When ScSeI (space group No. 59) is calculated with r2SCAN+rVV10, the V/N is 30.8 A^3/atom.
We ran DFT (r2SCAN) on V2Ta2BaO11 (space group No. 8) and found that its V/N is 15.7 A^3/atom.
We ran vdW-DF3-opt2 on ZrCl (space group No. 166) and found that its V/N is 22.2 A^3/atom. Measurements on it find a volume of 22.37 Å³/atom (diffraction).
When KBeF3 (space group Cmc21) is calculated with r2SCAN+rVV10, the V/N is 14.0 A^3/atom.
When NiAs-type IrSb is calculated with DFT (r2SCAN), the V/N is 19.5 A^3/atom.
When Zn3Ru (space group No. 139) is calculated with DFT (r2SCAN), the V/N is 13.5 A^3/atom.
When ScNiP (space group F-43m) is calculated with r2SCAN+rVV10, the V/N is 14.9 A^3/atom.
We ran r2SCAN+rVV10 on PdAsP (space group No. 9) and found that its V/N is 18.1 A^3/atom.
When SiN2 (space group Pa-3) is calculated with DFT (r2SCAN), the V/N is 7.3 A^3/atom.
We ran r2SCAN+rVV10 on AgScTe2 (space group R-3m) and found that its V/N is 26.5 A^3/atom.
We ran DFT-PBEsol on MgAgGe (space group P4/nmm) and found that its V/N is 18.6 A^3/atom.
We ran DFT (r2SCAN) on Tc3B4C (space group No. 187) and found that its V/N is 9.2 A^3/atom.
When baddeleyite-type LuOF is calculated with DFT (r2SCAN), the V/N is 13.3 A^3/atom.
We ran DFT (r2SCAN) on NaInS2 (space group I-42d) and found that its V/N is 26.5 A^3/atom. In the lab, NaInS2 (R-3m) shows a volume of 20.76 Å³/atom (diffraction).
We ran r2SCAN+rVV10 on HfCs2Se3 (space group No. 63) and found that its V/N is 36.4 A^3/atom.
When NbTiSbO6 (space group No. 14) is calculated with DFT (r2SCAN), the V/N is 12.1 A^3/atom.
When ZrK2S2F2 (space group No. 12) is calculated with r2SCAN+rVV10, the V/N is 21.1 A^3/atom.
We ran DFT (r2SCAN) on Pt3Mg3Ge2Sb (space group No. 119) and found that its V/N is 19.2 A^3/atom.
When Li4MgGa (space group P6/mmm) is calculated with DFT (r2SCAN), the V/N is 17.1 A^3/atom.
We ran DFT (r2SCAN) on Al2Mg2BaN4 (space group No. 12) and found that its V/N is 13.0 A^3/atom.
When double perovskite NbAlSr2O6 is calculated with r2SCAN+rVV10, the V/N is 11.7 A^3/atom.
When half-Heusler AuLiSb is calculated with DFT (r2SCAN), the V/N is 21.2 A^3/atom.
When In3SrGe (space group No. 107) is calculated with DFT (r2SCAN), the V/N is 27.7 A^3/atom.
We ran DFT (r2SCAN) on NiTh2P (space group No. 38) and found that its V/N is 22.1 A^3/atom.